Computed values

F2 K1 Mg2 Na1 O10 Si4 [C2, No. 5]; r2SCAN; V/N 12.1 Å3/atom; vs expt.: F2 K1 Mg2 Na1 O10 Si4 (C2/m): volume 12.02 Å³/atom (diffraction)